V4MoAl (P4/mmm) by PET-OMat-S (machine-learned potential) => cell volume per atom 14.1 Å³/atom
trigonal MgZn$_3$Se$_2$Te$_2$ (P3m1), at 6 GPa by PBEsol+U+D3(BJ)+SOC => cell volume per atom 23.3 Å³/atom
tetragonal NbZn$_3$Pt$_4$ (I4/mmm) by r²SCAN+SOC => cell volume per atom 14.9 Å³/atom
PdAu3Zn4 (P4/mmm) by DFT-LDA => cell volume per atom 14.5 Å³/atom
tetragonal Mo$_3$Rh$_2$Pt (P4/mmm) by HSE06 hybrid DFT => cell volume per atom 14.5 Å³/atom
Zr2Rh3Si (R-3m) by GGA-PBEsol => cell volume per atom 15.6 Å³/atom
orthorhombic Cd$_2$Hg$_2$ZnS$_5$ (Imm2) by PET-OMat-S (machine-learned potential) => cell volume per atom 25.2 Å³/atom
cubic aluminum arsenate (F$\bar{4}$3m) by PET-MAD-S 1.6 (machine-learned potential) => cell volume per atom 19.8 Å³/atom [measured: AlAsO4 (P3121): volume 13.66 Å³/atom (diffraction)]
monoclinic CsCoSe$_2$ (C2/m) by PBEsol+U => cell volume per atom 23.0 Å³/atom
trigonal ordered AlP$_{0.5}$Sb$_{0.5}$ (P3m1), at 4 GPa by GGA-PBEsol => cell volume per atom 23.2 Å³/atom
monoclinic CuAg$_2$Al$_3$S$_6$ (C2) by r2SCAN meta-GGA => cell volume per atom 20.2 Å³/atom
tetragonal B$_2$NP (P$\bar{4}$m2), at 4 GPa by GFN1-xTB (tight binding) => cell volume per atom 8.6 Å³/atom